DFT results

With r2SCAN, we obtain for RbHgScSe3 (Cmcm, no. 63) a mean atomic volume of 28.4 Å³ per atom.

With r2SCAN, we obtain for KNaV2O6 (R-3, no. 148) a mean atomic volume of 12.4 Å³ per atom. Measurements on KNaV2O6 (C2/c) find a volume of 15.07 Å³/atom (296 K, diffraction).

With r2SCAN+rVV10, we obtain for TiOF (P4/mmm, no. 123) a mean atomic volume of 10.6 Å³ per atom.

Calculations on W2KrS4 (P-6m2) with r2SCAN+rVV10 yield a mean atomic volume of 24.2 Å³ per atom.

Calculations on beta-AgIO3 with r2SCAN+D4 yield a mean atomic volume of 14.8 Å³ per atom. As measured, AgIO3 (Pca21) has a volume of 15.94 Å³/atom (diffraction).

Calculations on LiBiTe2 (R-3m, no. 166) with rev-vdW-DF2 yield a mean atomic volume of 29.3 Å³ per atom.

With r2SCAN, we obtain for TlAu2Te2 (I4/mmm, no. 139) a mean atomic volume of 27.6 Å³ per atom.

With r2SCAN+rVV10, we obtain for SrCuTeF (P4/nmm) a mean atomic volume of 20.3 Å³ per atom.

Calculations on ThTiGeO6 (Cm) with r2SCAN+rVV10 yield a mean atomic volume of 12.6 Å³ per atom.

Calculations on NaLiAs2Te4 (R-3m) with r2SCAN+rVV10 yield a mean atomic volume of 26.7 Å³ per atom.

Calculations on La2Ge2Br (R-3m) with r2SCAN+rVV10 yield a mean atomic volume of 26.9 Å³ per atom.

With r2SCAN, we obtain for PbBiAuF8 (I-4) a mean atomic volume of 20.3 Å³ per atom.

With r2SCAN, we obtain for CsVO3 (Pbcm, no. 57) a mean atomic volume of 19.4 Å³ per atom. Experiment gives it a volume of 19.11 Å³/atom (diffraction).

Calculations on LiMgIn2 (F-43m, no. 216) with PBEsol yield a mean atomic volume of 21.9 Å³ per atom.

Calculations on In2N (P3m1, no. 156) with r2SCAN+rVV10 yield a mean atomic volume of 19.2 Å³ per atom.

With r2SCAN, we obtain for MgPtBi (F-43m, no. 216) a mean atomic volume of 22.5 Å³ per atom.

With r2SCAN, we obtain for Pb3CdO4 (P63/m, no. 176) a mean atomic volume of 22.7 Å³ per atom.

Calculations on CuMg2I5 (Cmcm, no. 63) with r2SCAN+rVV10 yield a mean atomic volume of 33.5 Å³ per atom.

Calculations on AgCuO2 (C2/m, no. 12) with r2SCAN+rVV10 yield a mean atomic volume of 11.6 Å³ per atom. In experiments on AgCuO2 (R-3m), the volume is 12.39 Å³/atom (diffraction).

Calculations on SrSi2B2O8 (P-3, no. 147) with r2SCAN yield a mean atomic volume of 11.4 Å³ per atom. Experimentally, SrSi2B2O8 (Pnma) has a volume of 11.08 Å³/atom (diffraction).

With r2SCAN+rVV10, we obtain for Hg2InNbF6 (P-31m, no. 162) a mean atomic volume of 17.7 Å³ per atom.

With r2SCAN+rVV10, we obtain for LiBaCl3 (Pm-3m, no. 221) a mean atomic volume of 22.5 Å³ per atom.

With r2SCAN, we obtain for CaLaNiN (Cmcm, no. 63) a mean atomic volume of 19.7 Å³ per atom.

Calculations on HfZrRh (Fmmm) with r2SCAN yield a mean atomic volume of 19.6 Å³ per atom.